Calculated properties

Q: What does MEAM (force field) give for MnFe2Ni9 (space group P4/mmm)?
A: The volume is 11 Å³ per atom.

Task: estimate the GGA-PBE result for NbZr<sub>2</sub>CN<sub>2</sub> (space group P3m1, No. 156).
Answer: resistivity times mean free path, ρλ (along c) 11.03 10⁻¹⁶ Ω m²

Task: estimate the HSE06@PBE result for pyrite-type HAlO<sub>2</sub> (uniaxial strain ∥ [001]: +2.4%, transverse dimensions constant).
Answer: calculated smallest direct gap 7.062 eV

Task: estimate the HSE06@PBE result for ZnTe (space group F-43m, No. 216) (biaxially strained by +2% in the (001) plane).
Answer: calculated band gap 2.0 eV
In experiments on unstrained ZnTe (F-43m), the band gap is 2.26 eV (bulk).

Q: What does revPBE+U give for AgCrTe<sub>2</sub> (space group R3m, No. 160) (biaxially strained by +3% in the (0001) plane)?
A: The largest spin moment on one atom is 3.700 μB.

Q: What does GGA-PBE give for Sn2SeTe (space group R-3m)?
A: The volume is 30 Å³ per atom.

Task: estimate the SevenNet-0 (machine-learned potential) result for NaPb<sub>2</sub>S<sub>6</sub>I (space group Fm-3m, No. 225).
Answer: volume 25 Å³ per atom

Q: What does LDA give for willemite-II Si<sub>3</sub>N<sub>4</sub> (biaxially strained by +2% in the (001) plane)?
A: The volume is 10 Å³ per atom.
Measurements on unstrained Si3N4 (P63/m) find a volume of 10.39 Å³/atom (150 K, diffraction).

Task: estimate the LDA result for GeSi5C6 (space group P3m1).
Answer: hole mass (harmonic mean over directions) 0.613 m_e

Task: estimate the GGA-PBEsol result for Ta<sub>2</sub>Si (space group I4/mcm, No. 140).
Answer: volume 16 Å³ per atom

Q: What does GGA-PBEsol give for Cs2LiGaH4F2 (space group C2/m) (-1% uniaxial strain along [001])?
A: The static dielectric constant is 9.

Q: What does HSE06 give for ZrHfO<sub>4</sub> (space group Pnc2, No. 30)?
A: The calculated smallest direct gap is 6.201 eV.